We ran r2SCAN+rVV10 on α-germanium telluride and found that its G_H is 28.62 GPa, its E_VRH is 68.28 GPa, its elastic constant C11 is 100.7 GPa, its elastic constant C12 is 19.07 GPa and its elastic constant C13 is 20.48 GPa. In experiments on it, the shear modulus is 23.4 GPa (ultrasonic pulse-echo time of flight) and the Young's modulus is 50.9 GPa (resonant ultrasound spectroscopy at room temperature).